crystal; symmetry; case; method; remark; result; measured
MoSeTe; #164; 2D sheet, 1L nanosheet; DFT (r2SCAN); doubtful; ionization energy 4.93 eV; -
Ru2MoW3; #38; -; DFT-PBEsol; doubtful: the cell and its end members may not have kept one structure; E_mix (ref. WMo and WRu, both Amm2) 122.4 meV per atom; -
Zn3SeTe2; Imm2; (100) surface, 8.4 Å film; HSE06@PBE; -; computed E_gap 2.76 eV; -
Pt4GeSi3; Pmc21; -; DFT (r2SCAN); -; N(E) within ~0.4 eV of E_F 0.244 states/eV per atom; -
Os2LuSi2 (100); #139; thickness t = 4.1 Å; PET-OMAD-S (machine-learned potential); -; surface energy γ 2.32 J m⁻²; -
RbSbF6; R-3; (11-20) surface, 7.7 Å film; HSEsol; -; computed E_gap 7.73 eV; -
ZnMgCl4; #12; 2D sheet, 2 ML; PET-OMAD-S+D3(BJ) (machine-learned potential); -; cleavage energy E_cl 0.30 J m⁻²; -
orthorhombic strontium stannate (001); #62; thickness t = 11.6 Å; DFT-PBE; -; ionization energy 5.90 eV; SrSnO3 (Pnma): ionisation energy 8.024 eV (film, 11 nm, in situ UPS)
ReNbW2S8; -; 2D sheet; SCAN; -; ionization energy 6.05 eV; -
Pt2HfSSe5; #8; -; PET-OMat-S+D3(BJ) (machine-learned potential); without LO-TO splitting; ω_max(Γ) 314 1/cm; -
zinc germanium nitride; #166; -; hybrid DFT (HSE06); -; "computed width of the largest electronic gap close to E_F 2.054 eV; computed E_gap (HOMO-LUMO) 2.054 eV"; ZnGeN2 (orthorhombic, Pna21): band gap 3.3 eV (direct)
fluorite-type CoSi2; Fm-3m; (111) surface, 9.2 Å film; vdW-DF-cx; doubtful: it includes the strain energy of another functional's geometry; surface energy γ 1.90 J m⁻²; -
W; Im-3m; (111) surface, 4.6 Å film; DFT-PBEsol; -; "mean nearest-neighbour (NN) spacing 2.485 Å; extent of the slab's atomic coordinates along the surface normal 3.141 Å; minimum nearest-neighbour distance 2.428 Å"; -
MoTaS3Se; #156; point defect As_S (site 3 of 3), 8.33% As doping; vdW-DF-cx; doubtful: the average over energy may be far from the value at the Fermi level itself, and can even change the other way; N(E) within ~0.4 eV of E_F 0.386 states/eV per atom; -
Pt2GeSi; #31; -; DFT-PBEsol; -; "a-axis lattice constant 3.626 Å; cell parameter along the b axis 5.699 Å; c-axis lattice parameter 5.993 Å; calculated density 13.16 g/cc; mean nearest-neighbour (NN) spacing 2.455 Å; minimum nearest-neighbour distance 2.417 Å"; -
CuBaTeF (100); #129; thickness t = 6.5 Å; SevenNet-l3i5 (machine-learned potential); -; surface energy γ 0.30 J m⁻²; -
Ge3C; #156; point defect Ge_C× (site 1 of 2), germanium-rich, 32 atoms/cell; DFT (LDA); doubtful: it includes the strain energy of another functional's geometry; formation enthalpy 0.35 eV; -
Al2InScN4; #6; -; DFT (r2SCAN); -; E_mix (ref. InAlN2 and ScAlN2, both Pmn21) 10.70 meV per atom; -
W2SSe3; #156; point defect Se_S×, relative to the pure elements, supercell of 24 atoms; DFT-PBE; doubtful: it includes the strain energy of another functional's geometry; formation enthalpy 0.46 eV; -
AlIn4As2Sb3 (010); #8; thickness t = 6.7 Å; DFT-PBEsol; -; surface energy γ 0.53 J m⁻²; -
gallium(II) selenide; -; 2D sheet; DFT (LDA); doubtful: it includes the strain energy of another functional's geometry; ΔH_f -0.49 eV atom⁻¹; -
Ge2STe; Cm; (010) surface, 13.9 Å film; DFT-PBEsol; -; surface energy γ 0.36 J m⁻²; -
Hg4Pt; #229; point defect Mg_Hg, 12.5% Mg doping; DFT (LDA); -; N(E) within ~0.4 eV of E_F 0.119 states/eV per atom; -
SnGeBi4Te8; C2/m; -; DFT (LDA); -; computed E_gap 0.38 eV; -